First-principles data

## monoclinic Ca<sub>6</sub>Si<sub>2</sub>SO [C2/m, No. 12]
r2SCAN+rVV10 results
hole effective mass (harmonic mean over directions): 0.245 m_e

## La2MnO2 [I4/mmm]
DFT (LDA) results
remark: not the ground state
calculated band gap: 0.00 eV

## monoclinic BaSrBi<sub>2</sub>S<sub>5</sub> [Cm, No. 8], +3.6% shear, axes [100] and [010]
DFT-r2SCAN results
calculated lowest direct band-gap energy E<sub>dir</sub>: 1.735 eV

## h-MgO [P6<sub>3</sub>/mmc, No. 194], at 4 gigapascals
DFT-r2SCAN results
lowest zone-centre optic mode frequency (negative when imaginary): 294.5 cm⁻¹
isotropic average of the lattice thermal conductivity tensor at room temperature: 95.87 W m⁻¹ K⁻¹
lattice contribution to the thermal conductivity normal to the c axis at room temperature: 68.83 W m⁻¹ K⁻¹
c-axis κ<sub>lat</sub> at room temperature: 149.9 W m⁻¹ K⁻¹
direction-averaged lattice contribution to the thermal conductivity at room temperature with every element isotopically pure: 104.9 W m⁻¹ K⁻¹
observed: MgO (Fm-3m) at ambient pressure: thermal conductivity 52 W/(m K) (300 K, handbook value), thermal conductivity 37 W/(m K) (ceramic, 300 K), thermal conductivity 60 W/(m K) (295 K)

## Rb3KBr2Cl2F4 [Amm2, No. 38]
DFT-HSE06 results
remark: doubtful: it includes the strain energy of another functional's geometry
energy of mixing ΔE<sub>mix</sub> (reference states: KRb<sub>3</sub>Cl<sub>4</sub>F<sub>4</sub> and KRb<sub>3</sub>Br<sub>4</sub>F<sub>4</sub>, both in space group Amm2): -6.932 meV/atom

## monoclinic CaClI [C2/m, No. 12]
r2SCAN+D3(BJ) results
remark: without LO-TO splitting
highest Γ-point phonon frequency: 243 cm⁻¹

## MgCd2Hg2Se5 [Imm2]
DFT-HSE06 results
calculated lowest direct band-gap energy E<sub>dir</sub>: 1.001 eV

## tetragonal Cs<sub>2</sub>Sr<sub>2</sub>PBi [P4mm, No. 99]
DFT-PBEsol results
C<sub>13</sub>: 11.20 GPa
C<sub>33</sub>: 28.55 GPa
C<sub>44</sub>: 4.30 GPa
Poisson's ratio ν<sub>H</sub> in the Hill approximation: 0.295
polycrystalline longitudinal elastic wave velocity v<sub>l</sub>: 2.492 km s⁻¹
aggregate shear-wave velocity V<sub>S</sub>: 1.344 km s⁻¹

## MgBiO3 [R3]
MACE-MPA-0+D3(BJ) (machine-learned potential) results
ΔE<sub>f</sub>: -1.90 eV per atom

## monoclinic Ag<sub>4</sub>SiGeS<sub>6</sub> [Cm, No. 8]
DFT-r2SCAN results
ΔE<sub>f</sub>: -0.37 eV per atom

## tetragonal Ti<sub>2</sub>Rh<sub>2</sub>AsP [P-4m2, No. 115]
HSEsol results
mean atomic volume: 15.6 Å³/atom

## NiCu2Al [F-43m]
HSE12s results
mean atomic volume: 11.9 Å³/atom